When LiO2Cl (space group Cmcm, #63) (at 1 GPa) is calculated with rev-vdW-DF2, the cell volume per atom is 13.5 Å3/atom. Measurements on LiO2Cl (P42/ncm) at ambient pressure find a volume of 14.35 Å³/atom (293 K, diffraction).
When CuAgZnSiSTe3 (space group P1, #1) (-1.6% biaxial strain in the (001) plane) is calculated with HSE06 hybrid DFT, the cell volume per atom is 25.7 Å3/atom.
We ran SevenNet-0 (machine-learned potential) on CaNiGa2 (space group Cmcm, #63) and found that its cell volume per atom is 18.3 Å3/atom. Experiment gives it a volume of 18.29 Å³/atom (293 K, diffraction).
We ran DFT (PBEsol) on KNdTe2 (space group R-3m, #166) and found that its cell volume per atom is 36.3 Å3/atom. Experiment gives KNdTe2 (R-3m) a volume of 36.97 Å³/atom (diffraction).